First-principles data

Compound, Symmetry, Functional, Result, measured
PbBiVO5, No. 12, r2SCAN shifted to the HSE06 gap, direct absorption onset at α = 1 μm⁻¹ 3.95 eV; computed E_onset − E_g 0.26 eV; direct absorption onset at α = 10 μm⁻¹ 4.42 eV; α at 589 nm (direct transitions only) 0.00 per μm; theoretical maximum power conversion efficiency of a 0.5 μm thick solar cell from direct absorption 0.0 %, -
Rb4Mg3H10, No. 64, HSE, computed band gap E_g 4.47 eV, -
Sr2La3CoFe4O15, No. 160, r2SCAN+U, volume 11.6 Å^3/atom, -
ScHfRh2, No. 123, r²SCAN, shear modulus of elasticity 22.0 GPa; modulus of elasticity in tension 63.2 GPa; negative ratio of transverse to axial strain 0.43; density 10.5 g/cm^3; bulk modulus B 160 GPa; A_U 21, -
LaNiPdZn, No. 160, r²SCAN, main component V_zz of the EFG tensor at Zn 7.85 ×10²¹ V/m²; quadrupole asymmetry parameter for zinc 0.00; modulus of the zinc nuclear quadrupole coupling e²Qq/h 23.1 MHz; highest Zn NQR frequency 6.94 MHz, -
BaS2, No. 15, r2SCAN+rVV10, elastic stiffness C11 70.6 GPa; elastic stiffness C12 26.9 GPa; elastic stiffness C13 29.4 GPa; elastic stiffness C22 52.1 GPa; elastic stiffness C23 33.1 GPa; elastic stiffness C33 61.7 GPa, -
ZrCuGa5, No. 123, r²SCAN, partial DOS of Zr 4d states at E_F per eV and Zr atom 0.58; partial DOS of Cu 3d states at E_F per eV and Cu atom 0.12; partial DOS of Ga 4s states at E_F per eV and Ga atom 0.10; partial DOS of Ga 4p states at E_F per eV and Ga atom 0.22, -
Li3TaO4, No. 31, r²SCAN, computed band gap E_g 6.04 eV, "Li3TaO4 (alloy, Fm-3m): band gap = 4.65 eV"
Ga4Sn, I4/mmm, r²SCAN, volume 20.4 Å^3/atom, -
Ta6O13, No. 12, r²SCAN, ρ × λ (worst axis) 184 ×10⁻¹⁶ Ω m², -
CeNi5Sn, No. 194, r²SCAN, electron occupation of the 5d subshell per cerium atom 2.8; DOS-weighted average of E − E_F over occupied Ce 5d states -3.04 eV; electron occupation of the 4f subshell per cerium atom 1.1; DOS-weighted average of E − E_F over occupied Ce 4f states -0.95 eV; electron occupation of the 3d subshell per nickel atom 8.8; DOS-weighted average of E − E_F over occupied Ni 3d states -1.87 eV, -
Rb2CdCr2O8·2H2O, No. 2, r²SCAN, electron occupation of the 2p subshell per oxygen atom 4.8; mean energy of the filled oxygen 2p states measured from the valence band edge -2.14 eV; electron occupation of the 1s subshell per hydrogen atom 0.3; mean energy of the filled hydrogen 1s states measured from the valence band edge -6.90 eV, -
MnNbTe2, No. 64, r2SCAN+rVV10, absolute value of the spin moment μ_S at the Mn site (SOC included) 3.46 Bohr magnetons; absolute value of the spin moment μ_S at the Nb site (SOC included) 0.66 Bohr magnetons, -
Sr2ScSbO6, No. 12, r2SCAN with spin–orbit coupling, spin-splitting energy ΔE (VB) 0.00 meV; spin-splitting parameter α of the valence band 0.00 eV Å; energy separation of the spin-split conduction bands 0.00 meV; conduction-band spin-splitting coefficient α 0.00 eV Å, -
Cs8HBr4Cl3, R-3m, r2SCAN+rVV10 shifted to the HSE06 gap, direct absorption onset at α = 1 μm⁻¹ 4.37 eV; computed E_onset − E_g 0.27 eV; direct absorption onset at α = 10 μm⁻¹ 5.31 eV; α at 589 nm (direct transitions only) 0.00 per μm; theoretical maximum power conversion efficiency of a 0.5 μm thick solar cell from direct absorption 0.0 %, -
Y2Pt3CuSi4, No. 115, r²SCAN, "ħω_p (intraband, unscreened) 5.23 eV; minimum principal-axis bare plasma energy ħω_p,min 4.21 eV; lowest bulk plasmon energy 17.97 eV; plasmonic figure of merit −ε′/ε″ at 633 nm 0.42; opaque-surface solar absorptance α_sol 42 %; visible light transmittance of a 10 nm film 43 %", -